Computed values

Formula & Symmetry & Case & Functional & Remark & Calculated bandgap energy [eV] & experiment \\
\hline
defect chalcopyrite HgIn$_2$Te$_4$ & I$\bar{4}$, tetragonal & - & HSEsol & - & 1.28 & band gap = 0.86 eV (defect chalcopyrite (uncertain), 298 K) \\
Na$_2$PuF$_6$ & P$\bar{3}$, trigonal & - & r²SCAN & - & 1.94 & - \\
Cs$_4$BiBr$_3$ & C2/m, monoclinic & - & HSE06+D3 & - & 0.82 & - \\
GdRh$_6$SnB$_2$ & P4/mmm, tetragonal & - & r²SCAN & - & 0.00 & - \\
defect chalcopyrite ZnGa2S4 & I-4 & - & DD-RSH-CAM with spin-orbit coupling & - & 4.12 & - \\
TiRu$_3$Os$_2$Al$_4$ & P4/mmm, tetragonal & - & r²SCAN & - & 0.00 & - \\
SrCuSeF & P4/nmm & - & r²SCANh & - & 2.45 & SrCuSeF (P4/nmm): band gap = 2.8 eV (film, UV-vis-NIR optical transmission) \\
Na$_3$As (trisodium arsenide) & Fm$\bar{3}$m, cubic & - & HSEsol & - & 0.89 & - \\
ErCl$_3$ (erbium trichloride) & R$\bar{3}$c, rhombohedral & - & HSE06 & 4f levels left out & 6.16 & - \\
TlInCl$_2$ & P$\bar{1}$, triclinic & - & r²SCAN+rVV10 & - & 1.54 & - \\
cubic thallium cadmium trifluoride & - & - & r²SCAN+rVV10 & - & 4.20 & - \\
Co$_2$ZnSi & Fm$\bar{3}$m, cubic & - & r²SCAN & - & 0.00 & - \\
CaLaH$_5$ & P4/mmm, tetragonal & - & r²SCANh & - & 1.58 & - \\
FeCl$_3$ (iron trichloride) & C2/m, monoclinic & - & r²SCAN+rVV10 & - & 1.32 & - \\
Ni$_2$Au$_7$P & P6$_3$/mmc, hexagonal & - & r²SCAN & - & 0.00 & - \\
SrZnSbH & P3m1, trigonal & - & HSE06 & - & 1.77 & - \\
NaAgBi$_2$Te$_4$ & P2/m, monoclinic & - & HSE06 & - & 0.49 & - \\
Rb$_2$Te$_3$ & Cmc2$_1$, orthorhombic & - & r²SCAN & - & 0.77 & - \\
In2Te3 & Cc & - & HSE06 & - & 1.21 & In2Te3 (α, F-43m): band gap = 1.12 eV (300 K, electrical) \\
TiNbRu2 & Fm-3m & - & GGA-PBE & - & 0.00 & - \\
Fe2OBr4 & C2/m & - & r²SCAN+U & - & 1.91 & - \\
NbI$_3$F$_2$ & P2$_1$/m, monoclinic & - & HSE06 & - & 1.53 & - \\
CaAl2O4 & C2/c & - & r²SCAN & - & 5.30 & - \\
rock-salt barium monotelluride & - & - & GGA-PBE & - & 1.65 & - \\
KCaCl3 & Pnma & - & r²SCAN+rVV10 & - & 6.38 & - \\
OsPTe & P2$_1$/c, monoclinic & NM calculation & GGA-PBE & - & 1.23 & - \\
W$_2$O$_4$NCl & Pm, monoclinic & - & HSE06 & - & 1.41 & - \\
Cs$_2$KYCl$_6$ & Fm$\bar{3}$m, cubic & - & r²SCAN0 & - & 7.64 & - \\
TlYTe$_2$ & R$\bar{3}$m, rhombohedral & - & HSE06 & - & 1.18 & - \\
La2I2Br & C2/m & - & HSE06 & - & 0.65 & - \\
LiMgAs & F$\bar{4}$3m, cubic & - & HSE06 & - & 2.12 & - \\
SbSF & Cmc2$_1$, orthorhombic & - & r²SCAN & - & 1.79 & - \\